Simulation summary

Q: What does HSE06 give for 1T-palladium diselenide (112̄0) (P3̄m1, trigonal) (7.5 Å slab)?
A: The work function φ is 4.86 eV.
As measured, PdSe2 (puckered pentagonal layered, Pbca) has a work function of 4.88 eV (film, 20 layers, Kelvin probe force microscopy).

Task: estimate the r2SCAN result for TiIr₂RhAl₄ (112̄0) (R3̄m, rhombohedral) (6.4 Å slab) (remark: not the ground state).
Answer: work function φ 4.66 eV

Task: estimate the PBEsol result for NbMnAs (101̄0) (P6̄2m, hexagonal) (11.1 Å slab) (remark: not the ground state; doubtful).
Answer: work function φ 3.99 eV

Q: What does WC give for epsilon-tantalum(III) nitride (101̄0) (P6̄2m, hexagonal) (16.5 Å slab)?
A: The work function φ is 4.46 eV.
When TaN (phase not stated) is measured, the work function is 4.3 eV (film, approximate, gate metal).

Q: What does PBEsol give for RhCo₄Ga₅ (110) (P4/mmm, tetragonal) (8.2 Å slab)?
A: The work function φ is 4.98 eV.

Q: What does WC give for a slab cut parallel to the (110) plane of TiTaWAl (ca. 12 Å thick)?
A: The work function φ is 4.57 eV.

Q: What does LDA give for the (100) surface of IrB (iridium monoboride) (Cmcm, orthorhombic) (10.1 Å slab)?
A: The work function φ is 5.31 eV.

Q: What does r2SCAN give for the (100) surface of Ta2Co (I4/mcm) (9.1 Å film)?
A: The work function φ is 3.64 eV.